Computed values

DFT-LDA predicts that Li₂PtAl in #216 has a cell volume per atom of 13.1 A^3/atom. In the lab, Li2PtAl (F-43m) shows a volume of 13.47 Å³/atom (diffraction).

DFT (PBE) predicts that GaAs (under biaxial strain of +2.4% in the (001) plane) has a cell volume per atom of 24.6 A^3/atom. In the lab, unstrained GaAs (F-43m) shows a volume of 22.59 Å³/atom (diffraction).